Calculated properties

compound, space group, system, theory, calculated lowest direct band-gap energy E_dir [eV], lab value
ZnGa2Se4, Ama2, +1% biaxial strain in the (001) plane, HSE06@PBE, 1.668, "unstrained ZnGa2Se4 (defective stannite, I-42m): band gap 2.32 eV (single crystal, 298 K, optical absorption)"